{"compound": "cubic TaFeP", "space_group": "F-43m", "system": "temperature: 300", "method": "r2SCAN meta-GGA", "highest principal lattice thermal conductivity (LTC) at 300 K from an r2SCAN phonon BTE calculation [W/mK]": 38.78, "smallest eigenvalue of the κL tensor at 300 K (r2SCAN-BTE) [W/mK]": 38.78, "κL anisotropy (max/min) at 300 K from the r²SCAN phonon BTE": 1.00, "isotopically pure average lattice thermal conductivity at 300 K (r2SCAN, BTE) [W/mK]": 38.93, "mean phonon Γ/ω at 300 K (r2SCAN BTE) [%]": 0.3, "wave-like tunneling fraction of the lattice thermal conductivity at 300 K from the Boltzmann transport equation with r2SCAN [%]": 0.0}
{"compound": "trigonal KHgBi", "space_group": "P3m1", "method": "r2SCAN+rVV10", "net magnetic moment μ [Bohr magnetons per atom]": 0.00}
{"compound": "trigonal In7N5", "space_group": "P3m1", "method": "r2SCAN+rVV10", "ΔHf [eV/atom]": -0.08}
{"compound": "cubic Rb3TeF", "space_group": "Pm-3m", "method": "r2SCAN with independent particles and HSE06's gap, at 589 nm", "Δn at 589 nm (for hν < direct Eg)": 0.000, "refractive index n at 589 nm (below the direct band gap)": 2.00}
{"compound": "CaAsN", "space_group": "Pnma", "method": "r2SCAN meta-GGA", "V/N [Å³/atom]": 17.1}
{"compound": "hexagonal ordered K2.5Li0.5Sb", "space_group": "P63/mmc", "system": "gap: HSE06, wavelength: 589, thickness: 50", "method": "r2SCAN with independent particles and HSE06's gap, at long wavelengths", "static refractive index in the independent-particle approximation": 2.47, "zero-frequency birefringence at the independent-particle level": 0.158}
{"compound": "LiAlH", "space_group": "P4/mmm", "method": "r2SCAN+rVV10, from the Fermi surface", "mean plasma frequency [eV]": 6.31}
{"compound": "half-Heusler ZrPtSn", "system": "temperature: 300", "method": "r2SCAN meta-GGA", "4-phonon to total scattering rate ratio for heat-carrying modes (phonon BTE, r2SCAN, 300 K) [%]": 5, "r2SCAN BTE mean free path Λ50 at 50% thermal conductivity accumulation at 300 K [nm]": 62.0, "relative increase in r²SCAN κ_lat at T = 300 K on removing phonon-isotope scattering [%]": 5.4}
{"compound": "orthorhombic TcOF5", "space_group": "Pna21", "method": "r2SCAN+rVV10", "computed Kane energy at the minimum direct band gap [eV]": 0.01}
{"compound": "rhombohedral NaTl(IO3)2", "space_group": "R3", "method": "r2SCAN meta-GGA", "density [g/cm^3]": 5.48, "energy relative to the most stable decomposition products [meV/atom]": 18, "E_coh per atom [eV/atom]": 3.01}
{"compound": "scheelite-type NaLaMo2O8", "space_group": "I-4", "method": "HSE06 hybrid DFT", "computed lowest direct bandgap [eV]": 5.05}
{"compound": "monoclinic Hg2MoTe2O8", "space_group": "C2/c", "method": "HSE06 hybrid DFT", "high-frequency dielectric constant ε∞": 2.94, "frequency of the lowest-lying optic mode at the zone centre [cm⁻¹]": 11, "highest zone-centre vibrational frequency including the LO shift [cm⁻¹]": 1014}
{"compound": "orthorhombic PtAu2Al6", "space_group": "Immm", "system": "pH: 7", "method": "a Pourbaix diagram (r2SCAN, with tabulated energies of ions and oxides)", "energy above the Pourbaix hull at pH = 7 and E = 1.23 V [eV/atom]": 4.94, "proportion of atoms other than O and H forming aqueous or gaseous species at 1.23 V and pH 7 [%]": 0.0, "volume ratio of oxygen-containing solid products to the parent phase at pH 7 and 1.23 V": 2.0}
{"compound": "trigonal SnSeS", "space_group": "P-3m1", "system": "temperature: 300, mass of: Se, mass: 32.1", "method": "Boltzmann equation in r2SCAN+rVV10, with Se's mass set to 32.1", "Tr(κph)/3 at T = 300 K from the phonon Boltzmann equation at the r2SCAN level, with one atomic species assigned a different mass [W/mK]": 8.74, "largest eigenvalue of κ_lat (r2SCAN, phonon BTE, T = 300 K, one element's mass altered) [W/mK]": 12.47, "lattice thermal conductivity along the least conductive direction at 300 K (BTE, r2SCAN, one element's atomic mass modified) [W/mK]": 1.26, "ratio of maximum to minimum directional lattice thermal conductivity at 300 K from the Boltzmann transport equation with r2SCAN and an altered atomic mass for one element": 9.87, "isotopically pure average lattice thermal conductivity at 300 K (r2SCAN, BTE, one element's mass changed) [W/mK]": 8.93, "mean relative phonon linewidth at 300 K (BTE, r2SCAN, one element's mass changed) [%]": 2.2}
{"compound": "orthorhombic PbBiAsTe", "space_group": "Pmm2", "method": "vdW-DF3-opt2", "V/N [Å³/atom]": 31.7}
{"compound": "Cs2ScInF6", "space_group": "Fm-3m", "method": "HSE06 hybrid DFT", "computed lowest direct bandgap [eV]": 5.22}